Computed values

Cr3Al2B4 in Immm
functional: r2SCAN
volume per atom: 9.3 Å^3/atom

NaGaP in C2/m
functional: r2SCAN
volume per atom: 21.3 Å^3/atom

AuSbTe in C2/m
functional: r²SCAN+rVV10
volume per atom: 29.5 Å^3/atom

Ti3Ru2 in P4/mmm
functional: r2SCAN
volume per atom: 14.9 Å^3/atom

ZnV2O6 in P-1
functional: r²SCAN+U
volume per atom: 11.2 Å^3/atom
observed: ZnV2O6 (C2): volume = 11.07 Å³/atom (diffraction)

HfCl in Fm-3m
functional: r2SCAN
volume per atom: 17.7 Å^3/atom

Mn2TiO4 in P4322
functional: HSE06
volume per atom: 11.6 Å^3/atom
observed: volume = 11.64 Å³/atom (diffraction)

Mg16OSe8S7 in I-42m
functional: r²SCANh
volume per atom: 23.4 Å^3/atom

V5S4 in I4/m
functional: PBEsol
volume per atom: 13.6 Å^3/atom
observed: volume = 14.47 Å³/atom (diffraction)

CuMgInTe3 in C222
functional: r²SCAN+rVV10
volume per atom: 31.0 Å^3/atom

MgZnGa in C2/m
functional: r2SCAN
volume per atom: 17.5 Å^3/atom

C15 ZrMo2
functional: r2SCAN
volume per atom: 18.3 Å^3/atom
observed: volume = 18.15 Å³/atom (diffraction)

Ir2SnSb in P-6m2
functional: r²SCAN+rVV10
volume per atom: 19.2 Å^3/atom

CaSnBr4 in C2/m
functional: rev-vdW-DF2
volume per atom: 33.2 Å^3/atom

CuTaO3 in C2/m
functional: HSEsol
volume per atom: 13.7 Å^3/atom

Sc16AgAl47 in I4/mmm
functional: r2SCAN
volume per atom: 17.1 Å^3/atom